Computed values

We ran TPSSh on LaFClI (R3m, #160) and found that its computed band gap is 3.96 eV.

We ran r2SCAN on MgZnHf4In6 (C2/m, #12) and found that its energy of formation is -0.24 eV/atom.

We ran PET-OMAD-S+D3(BJ) (machine-learned potential) on PSeCl (R3m, #160) and found that its lowest optical phonon at the zone centre (negative if imaginary) is 123.7 cm⁻¹.

We ran vdW-DF3-opt2 on Sr3BiO (Pm-3m, #221) and found that its density of states within about 0.2 eV of the Fermi level is 0.565 states/eV per atom.

When InZnF3 (Pm-3m, #221) is calculated with PET-MAD-S 1.6 (machine-learned potential), the bulk modulus is 86 GPa.

We ran r2SCAN+D4 on SrHOI (P63mc, #186) ((0001) in-plane biaxial strain of -3%) and found that its energy relative to the unstrained cell is 11.05 meV/atom and its mean in-plane stress, positive in tension is -2.743 GPa.

When In2AlP2As (P3m1, #156) ((0001) in-plane biaxial strain of -3%) is calculated with r2SCAN, the lowest optical phonon at the zone centre (negative if imaginary) is 49.74 cm⁻¹, the mean lattice thermal conductivity at 300 K is 36.37 W/(m K), the lattice thermal conductivity across the c axis at 300 K is 38.56 W/(m K), the lattice thermal conductivity along the c axis at 300 K is 31.98 W/(m K) and the mean lattice thermal conductivity at 300 K with a single isotope of each element is 36.47 W/(m K).

When HPbSeCl (C2/m) is calculated with rVV10 (remark: without LO-TO splitting), the top optical phonon is 2261 cm-1.

We ran PET-OMat-S (machine-learned potential) on wurtzite aluminum nitride (remark: without LO-TO splitting) and found that its top optical phonon is 708 cm-1. Experimentally, AlN (F-43m) has a highest zone-centre phonon of 646 cm⁻¹ (film, infrared spectroscopic ellipsometry).

When ZrIn3 (I4/mmm, #139) ((001) in-plane biaxial strain of +1.2%) is calculated with r2SCAN+D3(BJ)-ATM, the density of states within about 0.2 eV of the Fermi level is 0.354 states/eV per atom, the mean Fermi velocity is 6.459 10⁵ m/s, the energy relative to the unstrained cell is 3.984 meV/atom and the mean in-plane stress, positive in tension is 2.257 GPa.

When Cu2Al2SSe3 (C2, #5) is calculated with PBEsol, the volume is 20.5 Å³/atom.

We ran r2SCAN on NaLiIn2Se4 (I-4, #82) and found that its lowest optical phonon at the zone centre (negative if imaginary) is 57.09 cm⁻¹, its mean electronic relative permittivity is 5.027, its long-wavelength refractive index (mean over directions) is 2.242 and its birefringence (extraordinary less ordinary index) is 0.077.